Computed values

| Crystal | Space group | Case | Functional | Remark | Result | experiment |
|---|---|---|---|---|---|---|
| Zr2Ti3VC6 | P4/mmm | - | DFT (PBEsol) | - | ΔHf -0.76 eV atom⁻¹ | - |
| MgYCu2Ga2 | P-3m1 | fixed MgYIr2Ga2 cell | r2SCAN meta-GGA | - | ρλ figure of merit for c-axis transport 10.29 10⁻¹⁶ Ω m² | - |
| NbNO | I41md | - | r2SCAN meta-GGA | - | volume 13.2 Å³/atom | NbNO (P21/c): volume = 10.65 Å³/atom (diffraction) |
| ordered Hf0.2Zr0.8S2 | C2/m | - | r2SCAN+rVV10 | - | ρ_calc 4.199 g/cc; mean nearest-neighbor separation 2.557 Å; a-axis lattice constant 22.36 Å; length of lattice vector b 3.667 Å; unit-cell parameter c 8.649 Å; lattice angle β of the conventional cell 105.6 ° | - |
| CaLiScIn | F-43m | - | r2SCAN meta-GGA | - | ΔHf -0.30 eV atom⁻¹ | - |
| NaSc2BiO6 | R3 | - | DFT (PBEsol) | doubtful | harmonic mean of the directional hole effective masses 4.609 m₀ | - |
| MgY2ScO | P4/mmm | - | HISS | doubtful: it relaxed to a cell whose proportions differ from the given one's by over 8% | frequency of the lowest Γ-point optical mode (negative values denote imaginary frequencies) 108.7 cm^-1 | - |
| Ta2NbV3Mn6 | Cmmm | biaxially strained by +3% in the (010) plane | PET-OMat-S (machine-learned potential) | - | frequency of the lowest Γ-point optical mode (negative values denote imaginary frequencies) 103.7 cm^-1 | - |
| Al3As2Sb | I-4m2 | - | DFT (PBEsol) | doubtful | electron effective mass 0.33 m₀ | - |
| ordered Cd0.5Hg0.5Se | R3m | - | DFT-LDA | - | frequency of the lowest Γ-point optical mode (negative values denote imaginary frequencies) 24.23 cm^-1 | - |
| ordered Mg0.5Zn0.5S0.25Te0.5Se0.25 | Pm | - | TPSSh | - | calculated minimum direct band gap 1.729 eV | - |
| Zn5S3Te2 | R3m | - | Stillinger-Weber (force field) | - | volume 23.3 Å³/atom | - |